DFT-r2SCAN gives alpha-lithamide (remark: without LO-TO splitting) a highest zone-center phonon of 3507 cm-1. Experiment gives it a highest zone-centre phonon of 3324 cm⁻¹ (tetragonal lithium amide, powder, Raman microscopy).
r²SCAN+rVV10 gives RbGeCl2F in Cm (remark: without LO-TO splitting) a highest zone-center phonon of 511 cm-1.
r²SCAN+rVV10 gives monoclinic CdAlCl4 in C2/m (remark: without LO-TO splitting) a highest zone-center phonon of 535 cm-1.
DFT-r2SCAN gives orthorhombic Sr3Ca2Au2O8 in Fmmm (remark: without LO-TO splitting) a highest zone-center phonon of 617 cm-1.
DFT-r2SCAN gives half-Heusler ZrRuTe (remark: without LO-TO splitting) a highest zone-center phonon of 210 cm-1.
DFT-r2SCAN predicts that molybdic anhydride-II (remark: without LO-TO splitting) has a highest zone-center phonon of 1052 cm-1. Experimentally, MoO3 (α, orthorhombic, Pnma) has a highest zone-centre phonon of 995 cm⁻¹ (powder, Raman-active modes only, Raman scattering).
r²SCAN+rVV10 gives Ga3IrSeS2 in Cm (remark: without LO-TO splitting) a highest zone-center phonon of 359 cm-1.
r²SCAN+rVV10 predicts that paraelectric SbSI in Pnma (remark: without LO-TO splitting) has a highest zone-center phonon of 325 cm-1.